DFT results

## monoclinic Si3Ge3N8 (No. 6)
DFT (PBEsol) results
a: 7.844 angstrom
b-axis lattice constant: 3.006 angstrom
lattice parameter c: 7.872 angstrom

## Pt4Te7S (P3), Bi substituting for Te (site 2 of 3), 1 in 21
rVV10 results
ΔE_sub: -0.07 eV

## Ir, (111)-oriented film, about 11 Å thick, with Pd for the outermost Ir
r2SCAN meta-GGA results
D(E) averaged from about 0.2 eV below to about 0.2 eV above EF: 0.928 states/eV per atom

## trigonal ZnCdTe2(11-20) slab (No. 156), 8.8 Å film
r²SCAN+D3(BJ) results
EA: 3.39 eV

## MoO2 (Fd-3m), (001) surface, 8.1 Å film
r2SCAN meta-GGA results
specific surface energy: -0.23 J m-2

## tetragonal SrBaCl4(101) slab (No. 123), 12.3 Å film
PET-OMat-S (machine-learned potential) results
specific surface energy: 0.16 J m-2

## trigonal Al6Cu2Ru (No. 164), palladium substitutional on copper (Pd(Cu)), 1 in 8
DFT (PBEsol) results
D(E) averaged from about 0.4 eV below to about 0.4 eV above EF: 0.386 states/eV per atom

## rhombohedral Al5GaN6 (No. 146), carbon substitutional on nitrogen (C(N)) (site 4 of 4), 16.7% C
DFT (PBEsol) results
total spin magnetic moment of the cell: 0.991 μB
maximum site-projected spin moment: 0.295 μB

## PbBr2 (Cmce)
HSE06@PBE results
theoretical direct gap Eg,dir: 3.354 eV
experimental value: PbBr2 (Pnma): band gap 4.23 eV (from exciton spectrum)

## InScYN3, (010)-oriented film, about 7 Å thick (on the ordered crystal's own axes), with Ga for the outermost Y
HSE06 hybrid DFT results
E_vac − E_VBM: 5.12 eV

## trigonal TaTiHfN3(11-20) slab (No. 156), 7.7 Å film
DFT (PBE) results
electron work function: 3.07 eV

## BaFe2Se3 (Pnma)
DFT (PBE) results
remark: not the ground state
D(E) averaged from about 0.4 eV below to about 0.4 eV above EF: 0.624 states/eV per atom
DOS spin polarization near EF: -2.21 %
maximum site-projected spin moment: 2.792 μB
experimental value: ordered moment 2.75 μB (for Fe, 5 K, neutron powder diffraction)

## tetrataenite (FeNi), (110) facet, 10.5 Å film
DFT (PBE) results
remark: doubtful: it includes the strain energy of another functional's geometry
specific surface energy: 2.37 J m-2

## Al (Fm-3m)
DFT-LDA results
a: 3.995 angstrom
ρ_calc: 2.810 g/cm3
mean distance to the closest neighbouring atom: 2.825 angstrom
Al–neighbour distance averaged over the 12 closest atoms: 2.825 angstrom
experimental value: a = 4.05 Å (fcc, 298 K, X-ray diffraction), density 2.7 g/cm³ (fcc)

## rhombohedral WSTe (No. 160), 2D slab, 1 layer
SevenNet-0+D3(BJ) (machine-learned potential) results
energy of cleavage: 0.65 J m-2

## trigonal MoWSe3Te (No. 156), neutral vacancy on the tungsten sublattice (V(W)), 24-atom cell
r²SCAN+D3(BJ) results
average outward movement of the atoms coordinating the defect site: 0.002 angstrom
displacement d_max of the most displaced host atom: 0.071 angstrom

## monoclinic ZrO2 (P21/c), (010) surface, 7.9 Å film
DFT (PBE) results
EA: 1.68 eV
experimental value: ZrO2 (phase not stated): electron affinity 2.5 eV

## PtNi5 (Cmmm), (100) surface, 7.2 Å film
SevenNet-l3i5 (machine-learned potential) results
specific surface energy: 2.23 J m-2

## Ga2O3, (100) film, about 12 Å thick
HSE06@PBE results
E_vac − E_VBM: 8.39 eV

## W, (110)-oriented film, about 11 Å thick
DFT (PBE) results
electron work function: 4.78 eV

## tetragonal CuLaSbO(100) slab (No. 129), 8.2 Å film
PW91 results
specific surface energy: 0.73 J m-2

## tetragonal TlCu2Te2 (No. 139), neutral antisite thallium on the copper sublattice (Tl(Cu)), 25-atom cell, from the pure elements
PET-OMAD-S (machine-learned potential) results
energy of formation: 0.85 eV

## Ga3PAsSb (P3m1)
HSE06 hybrid DFT results
theoretical direct gap Eg,dir: 0.454 eV

## C49 ZrSi2(110) slab, 14.3 Å film
r2SCAN meta-GGA results
remark: doubtful: it includes the strain energy of another functional's geometry
specific surface energy: 1.88 J m-2